Computed values

## TaNO (space group C2/m)
r2SCAN meta-GGA results
lattice parameter a: 13.09 angstrom
unit cell dimension b: 3.864 angstrom
c: 6.732 angstrom
density: 8.639 g/cm^3
mean nearest-neighbor separation: 1.947 angstrom
conventional unit-cell parameter β: 107.7 deg
lab value: a = 12.931, b = 3.874, c = 6.698 Å (powder X-ray diffraction, on the paper's own axes)

## rutile HfO₂ (space group P4₂/mnm, #136), biaxially strained by +2.4% in the (001) plane
DFT (PBE) results
lattice parameter a: 4.976 angstrom
c: 3.181 angstrom
density: 8.875 g/cm^3
mean nearest-neighbor separation: 2.100 angstrom
minimum first-shell coordination distance d_min of Hf: 2.100 angstrom
maximum distance from Hf to its first-shell neighbors: 2.148 angstrom
lab value: unstrained HfO2 (phase not stated): density 10.01 g/cm³

## TeMoO₆ (space group P4mm, #99)
DFT (PBE) results
ΔHf: -1.3 eV atom⁻¹

## WSnS₃Te (space group P-6m2, #187)
PBE+D3(BJ) results
density: 6.910 g/cm^3
mean nearest-neighbor separation: 2.666 angstrom
lattice parameter a: 3.303 angstrom
c: 26.76 angstrom
average nearest-neighbor distance at the 6-coordinate Sn site: 2.890 angstrom

## In3GaO6 (space group R3)
DFT (PBE) results
mean atomic volume: 12 Å³/atom

## CSi₇ (space group Pm, #6), uniaxially strained by -4.5% along [100]
MACE-MPA-0 (machine-learned potential) results
E_strain: 18.43 meV atom⁻¹
uniaxial normal stress (compression negative): -7.316 GPa

## Zr3TaAl2C2 (space group P3m1), +0.75% uniaxial strain along [0001]
CHGNet 0.3.0 (machine-learned potential) results
mean atomic volume: 17 Å³/atom

## orthorhombic LaTiO₃
HSE03 results
remark: doubtful: a missing or small moment may come from starting with too little spin, or none
theoretical energy gap: 0.0 eV
lab value: band gap 0.2 eV (orthorhombic perovskite, Pbnm)

## tetragonal WO₃ (space group P4/ncc, #130)
PET-MAD-S 1.6 (machine-learned potential) results
mean atomic volume: 14 Å³/atom
lab value: volume 13.74 Å³/atom (diffraction)

## infinite-layer SrFeO₂ (space group P4/mmm, #123), moments aligned ferromagnetically
DFT (PBE) results
magnetization M: 0.8 μ_B/atom

## 211 MAX phase V₂AlC, uniaxially strained by +2.4% along [11-20]
DFT-LDA results
density of states within about 0.2 eV of the Fermi energy: 0.547 states/eV per atom
E_strain: 6.383 meV atom⁻¹
uniaxial normal stress (compression negative): 7.436 GPa

## rutile GeO2 (space group P42/mnm), -3.6% uniaxial strain along [001], other dimensions held
PBE0@PBE results
theoretical energy gap: 4.9 eV
lab value: unstrained GeO2 (rutile, P42/mnm): band gap 4.6 eV